Simulation summary

1. BaAlGeH [P3m1, no. 156], (0001) in-plane biaxial strain of -1%: BLYP volume 23 Å³/atom; vs observed: unstrained BaAlGeH (P3m1): volume = 21.32 Å³/atom (300 K, diffraction)
2. Li2ZrN2 [P-3m1, no. 164], (0001) in-plane biaxial strain of +1.6%: PBEsol volume 10 Å³/atom
3. SrH2 [Fm-3m, no. 225]: PBE volume 17 Å³/atom; vs observed: SrH2 (Pnma): volume = 14.93 Å³/atom (293 K, diffraction)
4. perovskite MgCNi3: PBEsol volume 11 Å³/atom
5. rock-salt SrO [Fm-3m]: PBEsol+D3 volume 17 Å³/atom; vs observed: volume = 14.99 Å³/atom (diffraction)
6. AgAl5 [P2/m, no. 10]: EAM (force field) volume 17 Å³/atom
7. rock-salt BaSe, (001) in-plane biaxial strain of -0.75%: PBE volume 37 Å³/atom; vs observed: unstrained BaSe (Fm-3m): volume = 35.94 Å³/atom (diffraction)
8. B1 TlCl: PBEsol volume 32 Å³/atom; vs observed: TlCl (Pm-3m): volume = 29.68 Å³/atom (diffraction)
9. cubic Laves phase LaAl2: PBEsol volume 22 Å³/atom
10. PdTe2 [P-3m1], at 1 GPa: SevenNet-0 (machine-learned potential) volume 25 Å³/atom; vs observed: PdTe2 (P-3m1) at ambient pressure: volume = 23.90 Å³/atom (113 K, diffraction)
11. RuNbN2 [P-6m2, no. 187]: AM05 volume 10 Å³/atom
12. AlBNP [R3m, no. 160]: PBEsol volume 11 Å³/atom
13. Al2GaN3 [Immm, no. 71]: r2SCAN volume 9 Å³/atom
14. Ga4P3As [P-4m2]: GFN1-xTB (tight binding) volume 23 Å³/atom
15. cubic InP [F-43m, no. 216], uniaxial [001] strain of +3%: PBE volume 27 Å³/atom; vs observed: unstrained InP (F-43m): volume = 25.27 Å³/atom (diffraction)
16. MgAl2O4 spinel: PET-MAD-S 1.6 (machine-learned potential) volume 9 Å³/atom; vs observed: volume = 9.87 Å³/atom (diffraction)